First-principles data

According to GGA-PBEsol, purple plague (Al2Au) in Fm-3m has a V/N of 18.0 Å³/atom. As measured, it has a volume of 18.00 Å³/atom (diffraction).
According to GGA-PBEsol, tetragonal MgF2 (remark: without LO-TO splitting) has a highest-frequency Γ mode without LO–TO splitting of 507 cm-1. In experiments on it, the highest zone-centre phonon is 515 cm⁻¹ (polarized Raman scattering at room temperature).
At the GGA-PBEsol level, Al4PAs3 in I-42m shows a S-wave velocity of the polycrystalline material of 3.474 km/s and a Debye temperature from elastic constants of 409.1 K.
At the B3LYP level, cubic AlP ([111] axis strained uniaxially by +2%) shows a computed E_g^dir of 4.401 eV. When unstrained AlP (F-43m) is measured, the smallest direct gap is 3.62 eV.